First-principles data

At the PBEsol level, Al1 As1 Mg10 (Amm2) (uniaxial strain ε = +1.2% along [010]) shows a theoretical energy band gap of 0.00 eV. At the optB88-vdW level, Sr6SnGeO2 (Pmma) (Pmma order with 67% unlike pairs) (remark: doubtful: it includes the strain energy of another functional's geometry) shows a configurational energy (Imm2 ordering taken as zero) of -0.447 meV atom⁻¹. At the PBE level, Fe3CoPtNi (P4mm) shows a net magnetic moment μ of 1.87 μB per atom. At the PBE level, cuprokalininite (copper thiochromite) (starting from the I41/amd structure) shows an atomic volume of 17.1 Å³ per atom. When it is measured, the volume is 16.91 Å³/atom (diffraction). According to PBE, lonsdaleite (C) (P63/mmc) (-2% biaxial strain in the (0001) plane) has a lowest zone-center optical phonon frequency (negative if imaginary) of 533.6 cm-1. According to PBEsol, Fe3 Mn1 (P-6m2) has an electronic DOS in a window of about ±0.2 eV centered on the Fermi energy of 1.209 states/eV per atom and a mean Fermi speed of 3.189 10⁵ m/s. According to r²SCAN, rock salt tin telluride has a K0 of 44 GPa. When it is measured, the bulk modulus is 43.5 GPa (cubic, 300 K). At the rev-vdW-DF2 level, ordered W0.25Mo0.75Se0.5Te1.5 (P3m1) (uniaxial strain ε = -1.5% along [1-100]) shows a theoretical energy band gap of 0.63 eV. At the PET-OMat-S (machine-learned potential) level, a sheet of PtSe2 (+0.75% biaxial strain in its plane) shows a lowest zone-center optical phonon frequency (negative if imaginary) of 167.8 cm-1. At the PBEsol level, Nb1 O6 Pb1 Ti2 (P4/mmm) shows an electronic DOS in a window of about ±0.2 eV centered on the Fermi energy of 0.744 states/eV per atom. According to CHGNet 0.3.0 (machine-learned potential), cubic perovskite BaMoO3 has an aggregate compressional wave velocity VP of 4.718 km s⁻¹, a speed of sound (shear waves, polycrystal) of 1.812 km s⁻¹ and a θD from elastic constants of 251.8 K. According to WC, Bi1 Sb1 Se3 (Cc) has a heat of formation of -0.26 eV/atom. At the PBE+D3(BJ) level, Bi2Sb2P3I3 (Cm) (+1% biaxial strain in the (001) plane) shows a cell parameter a of 22.01 Å, a b-axis lattice constant of 3.928 Å, a length of lattice vector c of 7.129 Å, a crystallographic density Dx of 6.166 g/cm^3, a mean NN distance of 2.717 Å and a shortest Bi–X distance (X in the first shell) of 2.645 Å. At the PBE level, DyCr4Al8 (I4/mmm) shows a heat of formation of -0.21 eV/atom. According to PW91, α-lithium gallate (R-3m) (uniaxial strain ε = -0.5% along [0001]) has a theoretical minimum direct band gap of 3.784 eV. Experiment gives unstrained LiGaO2 (Pna21) a band gap of 5.2 eV. At the HSE06@PBE level, γ-aluminum hydride (ε_biax = -4.5% in the (010) plane) (remark: doubtful: the step to a band edge, which was taken from another method's bands, may not hold here) shows a theoretical minimum direct band gap of 4.894 eV. Experimentally, unstrained AlH3 (R-3c) has an optical gap of 3.72 eV (powder, UV-vis diffuse reflectance absorption edge). At the PBEsol level, Co3 Pt1 Si4 (R3) shows an electronic DOS in a window of about ±0.2 eV centered on the Fermi energy of 0.427 states/eV per atom. At the LDA level, Co1 Cu2 Ti1 (P4mm) shows a total DOS at the Fermi energy of 0.471 states/eV per atom and a mean Fermi speed of 3.409 10⁵ m/s. According to PBE, ordered Mg0.5Cd0.5Al2O4 (F-43m) (ε_biax = +1.5% in the (001) plane) has an atomic volume of 10.5 Å³ per atom. At the r²SCAN level, Cs2Te3 (Cmc21) (+1.5% shear strain between [100] and [010]) shows a mean NN distance of 3.222 Å, a shortest Cs–X distance (X in the first shell) of 3.841 Å and a largest Cs–ligand distance in the first coordination shell of 4.155 Å. At the LDA level, an atomically thin sheet of Nb1 Se1 Te1 shows a work function φ of 5.46 eV. According to LDA, h-scandium nitride (P63/mmc) has an atomic volume of 12.9 Å³ per atom. In the lab, ScN (Fm-3m) shows a volume of 11.46 Å³/atom (diffraction). At the PBE level, Au2 Co1 In3 (P3m1) (remark: doubtful) shows an electronic DOS in a window of about ±0.2 eV centered on the Fermi energy of 0.630 states/eV per atom. At the r²SCAN level, ordered ZnTe0.25S0.25Se0.5 (P3m1) (ε_biax = -2% in the (0001) plane) shows a cell parameter a of 3.956 Å, a length of lattice vector c of 40.18 Å, a crystallographic density Dx of 5.299 g/cm^3, a mean NN distance of 2.418 Å, a shortest Te–X distance (X in the first shell) of 2.542 Å and a largest Te–ligand distance in the first coordination shell of 2.630 Å.